First-principles data

r2SCAN meta-GGA gives tetragonal GaPd2SrP [I4mm, tetragonal] a volume of 18.8 A^3/atom. DFT (PBEsol) gives tetragonal scheelite NbLuO4 a volume of 11.7 A^3/atom. optB88-vdW gives B2 InLa a volume of 30.7 A^3/atom. MS-B86bl gives tetragonal GaZnIr2 [I4/mmm, tetragonal] a volume of 13.5 A^3/atom. r2SCAN meta-GGA gives orthorhombic Al3Ga2P4As [Imm2, orthorhombic] a volume of 20.9 A^3/atom. SevenNet-0 (machine-learned potential) gives orthorhombic WO3 [Pbcn, orthorhombic] (at 12 GPa) a volume of 12.2 A^3/atom. As measured, WO3 (P21/c) at ambient pressure has a volume of 13.22 Å³/atom (diffraction). MACE-MPA-0 (machine-learned potential) gives trigonal Ga4P3Sb [P3m1, trigonal] a volume of 23.1 A^3/atom. optB88-vdW gives rhombohedral Hg4PbS4Se [R3m, rhombohedral] a volume of 29.0 A^3/atom.